HSE03 predicts that intermetallic Mg2Sc2Cu in I4/mmm (remark: without LO-TO splitting) has an ω_max(Γ) of 266 cm^-1.
In the lab, unstrained V2O5 (layered V2O5 (PDF 41-1426), Pmmn) shows a highest zone-centre phonon of 996 cm⁻¹ (powder, operando Raman spectroscopy). DFT-r2SCAN predicts that α-V2O5 in Pmmn (-1.5% biaxial strain parallel to (100)) (remark: without LO-TO splitting) has an ω_max(Γ) of 1053 cm^-1.
SOGGA gives ZrPtAl in P-62m (remark: without LO-TO splitting) an ω_max(Γ) of 335 cm^-1.
PET-OMat-S (machine-learned potential) gives Zr4Mo4Al3Ga in Amm2 (-1.2% biaxial strain in the (001) plane) (remark: without LO-TO splitting) an ω_max(Γ) of 366 cm^-1.
AM05 gives intermetallic PdCuAl2 in Fm-3m (remark: without LO-TO splitting) an ω_max(Γ) of 300 cm^-1.
PET-OMat-S (machine-learned potential) gives Ti2GeSi2 in Immm (remark: without LO-TO splitting) an ω_max(Γ) of 446 cm^-1.
MACE-MPA-0 (machine-learned potential) gives GaZrCN in R3m (remark: without LO-TO splitting) an ω_max(Γ) of 465 cm^-1.
PET-MAD-S 1.6 (machine-learned potential) gives the hafnium tantalum gallium antimonide HfTa3Ga4Sb4 in I4mm (remark: without LO-TO splitting) an ω_max(Γ) of 231 cm^-1.